Simulation summary

1. Bi1 Cd1 O6 V1 in P-1: r2SCAN meta-GGA hole mass (harmonic mean over directions) 1.548 m_e
2. Li2Co2Ge2O7 in Ama2: PBE+U volume 13.8 Å³ per atom
3. Hf5 N6 Ti1 in P-3m1: DFT (PBE) density of states within about 0.4 eV of the Fermi level 0.323 states/eV per atom
4. C5 Si4 Sn1 in Cm, +1% strain along [010], no Poisson relaxation: GFN1-xTB (tight binding) (remark: doubtful) electron effective mass 0.42 electron masses
5. Pb2Sn2I7Br, sheet: DFT-LDA (remark: doubtful) ionization energy 6.41 eV
6. WC-type NbN in P-6m2, at 9 GPa: DFT (PBEsol) volume 10.4 Å³ per atom; vs experimental value: NbN (P-6m2) at ambient pressure: volume 10.44 Å³/atom (diffraction)
7. S2 Se1 Te1 Zr2 in P3m1: PBE+D3(BJ) formation energy -1.38 eV per atom
8. Co4 Ga8 Y1 in I4/mmm: DFT (PBE) lattice constant a 8.524 Å, lattice constant c 5.177 Å